According to DFT-r2SCAN, Mg4Zn3O7 (space group I4/mmm, no. 139) (-3% biaxial strain in the (001) plane) has a strain energy per atom of 19.20 meV per atom and an average in-plane stress (σxx + σyy)/2 (tensile > 0) of -11.53 GPa.
At the DFT-PBEsol level, tetragonal calcium chloride shows a volume of 27.8 Å^3/atom. Experimentally, CaCl2 (Pnnm) has a volume of 28.09 Å³/atom (diffraction).